Computed values

rutile rhodium dioxide by DFT-PBEsol => a 4.466 Å, unit cell dimension c 3.079 Å, mass per unit volume 7.295 g/cm³, average nearest-neighbor distance ⟨dNN⟩ 1.939 Å; vs experimental value: a = 4.486, c = 3.088 Å (rutile), density = 7.2 g/cm³
zinc blende ZnO, (111) plane strained biaxially by -3% by DFT-PBEsol => a 4.503 Å, mass per unit volume 5.933 g/cm³, average nearest-neighbor distance ⟨dNN⟩ 1.948 Å, min. O–1NN distance 1.948 Å, distance from oxygen to the furthest atom in its first coordination sphere 1.953 Å, out-of-plane strain normal to (111) 2.750 %; vs experimental value: unstrained ZnO (P63mc): density = 5.61 g/cm³ (bulk); unstrained ZnO (zinc blende, F-43m): a = 4.463 Å
nickeline (NiAs) in P63/mmc by DFT-PBEsol => a 3.599 Å, unit cell dimension c 4.942 Å, mass per unit volume 8.004 g/cm³, average nearest-neighbor distance ⟨dNN⟩ 2.418 Å, min. Ni–1NN distance 2.418 Å, distance from nickel to the furthest atom in its first coordination sphere 2.471 Å; vs experimental value: a = 3.602, c = 5.009 Å (nickeline), density = 7.8 g/cm³ (niccolite, specific gravity)
AgInTe2 in I-42d by DFT-PBEsol => a 6.431 Å, unit cell dimension c 12.77 Å, mass per unit volume 6.010 g/cm³, average nearest-neighbor distance ⟨dNN⟩ 2.762 Å, mean bond length at the In site for 4-fold coordination 2.812 Å; vs experimental value: a = 6.42, c = 12.59 Å (chalcopyrite, 298 K), density = 6.12 g/cm³ (chalcopyrite, X-ray)
loellingite iron diarsenide, -3% [100] uniaxial strain by DFT-PBEsol => a 5.093 Å, lattice parameter b 5.948 Å, unit cell dimension c 2.875 Å, mass per unit volume 7.844 g/cm³, average nearest-neighbor distance ⟨dNN⟩ 2.321 Å, min. As–1NN distance 2.321 Å; vs experimental value: FeAs2 (Pnnm): a = 5.268, b = 5.963, c = 2.901 Å (diffraction, on the paper's own axes); unstrained FeAs2 (Pnnm): density = 7.38 g/cm³
CrB-type niobium monoboride by DFT-PBEsol => a 3.277 Å, lattice parameter b 8.690 Å, unit cell dimension c 3.152 Å, mass per unit volume 7.674 g/cm³, average nearest-neighbor distance ⟨dNN⟩ 2.136 Å, min. B–1NN distance 1.877 Å; vs experimental value: a = 3.297, b = 8.722, c = 3.165 Å (on the paper's own axes), density = 7.5 g/cm³
Ti2InC in P63/mmc, at 5 GPa by DFT-PBEsol => a 3.076 Å, unit cell dimension c 13.85 Å, mass per unit volume 6.512 g/cm³, average nearest-neighbor distance ⟨dNN⟩ 2.306 Å, min. In–1NN distance 2.954 Å, distance from indium to the furthest atom in its first coordination sphere 3.076 Å; vs experimental value: Ti2InC (211 MAX phase, hexagonal, P63/mmc) at ambient pressure: a = 3.133, c = 14.1 Å (powder, 300 K, synchrotron XRD); Ti2InC (P63/mmc) at ambient pressure: density = 6.19 g/cm³ (X-ray diffraction)
zinc blende SiGe, external pressure of 0.5 GPa by DFT-PBEsol => a 5.546 Å, mass per unit volume 3.921 g/cm³, average nearest-neighbor distance ⟨dNN⟩ 2.402 Å, min. Si–1NN distance 2.402 Å, distance from silicon to the furthest atom in its first coordination sphere 2.402 Å, relative volume change -0.596 %
D022 NbPd₃ in #139 by DFT-PBEsol => a 3.876 Å, unit cell dimension c 7.961 Å, mass per unit volume 11.45 g/cm³, average nearest-neighbor distance ⟨dNN⟩ 2.741 Å; vs experimental value: a = 3.895, c = 7.913 Å (D022)
diamond-cubic germanium in #227 by DFT-PBEsol => a 5.671 Å, mass per unit volume 5.289 g/cm³, average nearest-neighbor distance ⟨dNN⟩ 2.456 Å; vs experimental value: a = 5.66 Å (diamond), density = 5.32 g/cm³ (fcc, 293 K)
rock-salt LaP in Fm-3m by DFT-PBEsol => a 5.977 Å, mass per unit volume 5.285 g/cm³, average nearest-neighbor distance ⟨dNN⟩ 2.988 Å; vs experimental value: a = 6.025 Å (X-ray diffraction), density = 5.157 g/cm³ (X-ray)
B11 TiAg, (001) plane strained biaxially by +3% by DFT-PBEsol => a 2.953 Å, unit cell dimension c 7.780 Å, mass per unit volume 7.621 g/cm³, average nearest-neighbor distance ⟨dNN⟩ 2.826 Å, min. Ag–1NN distance 2.876 Å, distance from silver to the furthest atom in its first coordination sphere 2.953 Å; vs experimental value: unstrained TiAg (P4/nmm): a = 2.903 Å
LaAl₂Ge₂ in #164, +2% [0001] uniaxial strain by DFT-PBEsol => a 4.250 Å, unit cell dimension c 7.070 Å, mass per unit volume 5.077 g/cm³, average nearest-neighbor distance ⟨dNN⟩ 2.656 Å, min. La–1NN distance 3.107 Å, distance from lanthanum to the furthest atom in its first coordination sphere 3.107 Å; vs experimental value: unstrained LaAl2Ge2 (P-3m1): a = 4.297, c = 7.013 Å (powder, X-ray diffraction)
CaMg2As2 in P-3m1, +0.75% biaxial strain in the (0001) plane by DFT-PBEsol => a 4.370 Å, unit cell dimension c 7.008 Å, mass per unit volume 3.417 g/cm³, average nearest-neighbor distance ⟨dNN⟩ 2.736 Å, min. As–1NN distance 2.655 Å, distance from arsenic to the furthest atom in its first coordination sphere 3.058 Å; vs experimental value: unstrained CaMg2As2 (Al2CaSi2 type, P-3m1): density = 3.4 g/cm³ (X-ray density); unstrained CaMg2As2 (P-3m1): a = 4.34, c = 7.13 Å (diffraction)
2H-silicon carbide in #186, external pressure of 10 GPa by DFT-PBEsol => a 3.034 Å, unit cell dimension c 4.977 Å, mass per unit volume 3.357 g/cm³, average nearest-neighbor distance ⟨dNN⟩ 1.857 Å, min. Si–1NN distance 1.857 Å, distance from silicon to the furthest atom in its first coordination sphere 1.870 Å; vs experimental value: SiC (2H wurtzite, P63mc) at ambient pressure: density = 3.2 g/cm³ (single crystal, X-ray density, X-ray diffraction); SiC (2H, P63mc) at ambient pressure: a = 3.08 Å (approximate value)
TiNbMoAl₅ in #123 by DFT-PBEsol => a 3.896 Å, unit cell dimension c 8.219 Å, mass per unit volume 4.946 g/cm³, average nearest-neighbor distance ⟨dNN⟩ 2.755 Å
LiC in #71 by DFT (r2SCAN) => a 3.606 Å, lattice parameter b 4.815 Å, unit cell dimension c 5.345 Å, mass per unit volume 1.357 g/cm³, average nearest-neighbor distance ⟨dNN⟩ 1.725 Å, min. C–1NN distance 1.252 Å; vs experimental value: a = 3.656, b = 4.834, c = 5.442 Å (single crystal, powder X-ray diffraction, on the paper's own axes), density = 1.3 g/cm³ (orthorhombic)
fcc iridium by DFT-PBEsol => a 3.830 Å, mass per unit volume 22.72 g/cm³, average nearest-neighbor distance ⟨dNN⟩ 2.708 Å, min. Ir–1NN distance 2.708 Å, distance from iridium to the furthest atom in its first coordination sphere 2.708 Å; vs experimental value: a = 3.839 Å (fcc, synthetic), density = 22.65 g/cm³ (fcc, 0 K)
wurtzite aluminum nitride, (0001) plane strained biaxially by +1.2% by DFT-PBEsol => a 3.158 Å, unit cell dimension c 4.957 Å, mass per unit volume 3.179 g/cm³, average nearest-neighbor distance ⟨dNN⟩ 1.910 Å, min. Al–1NN distance 1.910 Å, distance from aluminum to the furthest atom in its first coordination sphere 1.912 Å; vs experimental value: unstrained AlN (hexagonal, P63mc): a = 3.11, c = 4.979 Å; unstrained AlN (wurtzite, P63mc): density = 3.3 g/cm³ (298 K)
MgZnO₂ in #115 by DFT-PBEsol => a 3.248 Å, unit cell dimension c 4.481 Å, mass per unit volume 4.274 g/cm³, average nearest-neighbor distance ⟨dNN⟩ 1.970 Å, min. Zn–1NN distance 1.979 Å, distance from zinc to the furthest atom in its first coordination sphere 1.979 Å
InAlN2 in P3m1, -0.8% biaxial strain in the (0001) plane by DFT-PBEsol => a 3.281 Å, unit cell dimension c 5.479 Å, mass per unit volume 5.522 g/cm³, average nearest-neighbor distance ⟨dNN⟩ 1.949 Å, min. In–1NN distance 2.091 Å, distance from indium to the furthest atom in its first coordination sphere 2.174 Å
yuanjiangite (AuSn), (112̄0) plane strained biaxially by +3% by DFT-PBEsol => a 4.391 Å, unit cell dimension c 5.707 Å, mass per unit volume 11.42 g/cm³, average nearest-neighbor distance ⟨dNN⟩ 2.861 Å, min. Au–1NN distance 2.853 Å, distance from gold to the furthest atom in its first coordination sphere 2.880 Å; vs experimental value: unstrained AuSn (NiAs type, P63/mmc): density = 11.6 g/cm³; unstrained AuSn (hP4, P63/mmc): a = 4.322, c = 5.523 Å
Nb₃Au in #223 by DFT-PBEsol => a 5.174 Å, mass per unit volume 11.40 g/cm³, average nearest-neighbor distance ⟨dNN⟩ 2.663 Å; vs experimental value: a = 5.2 Å (A15)
HfTaC₂ in #164 by DFT-PBEsol => a 3.176 Å, unit cell dimension c 5.582 Å, mass per unit volume 13.06 g/cm³, average nearest-neighbor distance ⟨dNN⟩ 2.286 Å; vs experimental value: Ta0.5Hf0.5C (alloy, rock salt, Fm-3m): density = 13.6 g/cm³ (X-ray diffraction)